Computed values

Task: estimate the PBEsol result for Heusler YAu2In.
Answer: mean atomic volume 20.3 Å3/atom
Experiment gives it a volume of 20.47 Å³/atom (diffraction).

Task: estimate the PBEsol result for a 2D sheet of HfZr2Se5Te.
Answer: work function Φ 5.08 eV

Q: What does PBEsol give for In2PAs (P-4m2) (remark: without LO-TO splitting)?
A: The highest optical phonon frequency at Γ is 296 cm^-1.

Q: What does PBE give for LaFeAl2O6 (#123)?
A: The mean atomic volume is 10.4 Å3/atom.

Task: estimate the r²SCAN result for cubic SrTiO3 (Pm-3m).
Answer: average electron effective mass 0.59 m_0
In the lab, it shows an electron mass of 1.5 mₑ (a cyclotron mass, at a low temperature, by quantum oscillations, on electron-doped single crystals).

Q: What does PBEsol give for Ga2AlN3 (#156) (pressure: 9 GPa)?
A: The average electron effective mass is 0.25 m_0.

Task: estimate the PBE result for cubic perovskite strontium hafnate.
Answer: GH 99.97 GPa, isotropic Young's modulus in the Voigt–Reuss–Hill (VRH) scheme 249.2 GPa, elastic constant C11 341.6 GPa, elastic constant C12 74.56 GPa and elastic constant C44 82.24 GPa
When SrHfO3 (orthorhombic perovskite, Pnma) is measured, the shear modulus is 87.9 GPa (ceramic, 298 K, 91% dense, ultrasonic pulse-echo). When SrHfO3 (perovskite, Pnma) is measured, the Young's modulus is 220 GPa (polycrystal, 91% dense).

Task: estimate the rev-vdW-DF2 result for BaPd2P2 (#123).
Answer: wavenumber of the lowest-lying optical phonon at the Brillouin zone centre (negative if imaginary) 87.23 cm^-1

Task: estimate the PBEsol result for Rb2AgInBr6 (#225) (under biaxial strain of +2.4% in the (001) plane, other dimensions fixed).
Answer: strain energy per atom 6.206 meV/atom and ⟨σ∥⟩ (tension positive) 1.228 GPa

Q: What does PBE+D3 give for rock-salt AgCl (Fm-3m) (+4.5% shear strain between [001] and [110])?
A: The strain energy per atom is 0.922 meV/atom and the shear stress is 0.307 GPa.

Task: estimate the LDA result for WVO4 (#65) ((001) in-plane biaxial strain of -2%).
Answer: unit-cell edge length a 6.451 Å, b 6.586 Å, length of lattice vector c 2.757 Å, D_calc 8.471 g/cc, average nearest-neighbour interatomic distance 1.890 Å and smallest first-neighbour distance of vanadium 1.873 Å

Q: What does PBEsol give for TaW (#166) (remark: doubtful: it includes the strain energy of another functional's geometry)?
A: The ΔE relative to Amm2 is 489.1 meV/atom.

Task: estimate the PBE result for La2Ni3Ga9 (Cmcm).
Answer: mean atomic volume 17.3 Å3/atom

Q: What does PBE+D3(BJ) give for Re2Se3Te (P3m1)?
A: The magnetic moment per atom is 0.05 Bohr magnetons per atom.

Q: What does PBE give for Ti2Mo5CrN8 (#156) (under biaxial strain of +3% in the (0001) plane, other dimensions fixed)?
A: The mean density of states in a window of roughly ±0.4 eV centred on EF is 0.596 states/eV per atom, the strain energy per atom is 36.08 meV/atom and the ⟨σ∥⟩ (tension positive) is 18.50 GPa.

Q: What does PBE give for elpasolite CLYC ((110) in-plane biaxial strain of -1%)?
A: The strain energy per atom is 0.827 meV/atom and the ⟨σ∥⟩ (tension positive) is -0.388 GPa.

Q: What does PBEsol give for α-gallium nitride (under uniaxial strain of -1% in the [0001] direction)?
A: The mean atomic volume is 11.3 Å3/atom.
As measured, unstrained GaN (P63mc) has a volume of 11.52 Å³/atom (diffraction).

Task: estimate the PBE result for CoPtPd2Si4 (Pm).
Answer: mean atomic volume 14.3 Å3/atom

Q: What does rSCAN give for SnSiO4 (#65)?
A: The mean atomic volume is 9.8 Å3/atom.

Task: estimate the SevenNet-l3i5 (machine-learned potential) result for TiTaCo6 (P4/mmm) (+1.2% uniaxial strain along [100]).
Answer: strain energy per atom 0.574 meV/atom and longitudinal stress in uniaxial tension (+) or compression (−) 1.336 GPa

Q: What does PET-MAD-S 1.6 (machine-learned potential) give for half-Heusler zirconium nickel tin (#216) ((001) in-plane biaxial strain of +1%)?
A: The strain energy per atom is 2.929 meV/atom and the ⟨σ∥⟩ (tension positive) is 2.457 GPa.

Q: What does r²SCAN give for Hf2Sn2S7Te (Cm) (remark: doubtful: the gap is so narrow that the bands may be inverted)?
A: The average electron effective mass is 0.27 m_0.

Q: What does vdW-DF give for LiPdIn2 (#225)?
A: The mean atomic volume is 19.9 Å3/atom.

Q: What does GW (G₀W₀@PBE) give for GaAlPSb (P3m1)?
A: The calculated smallest direct gap is 0.769 eV.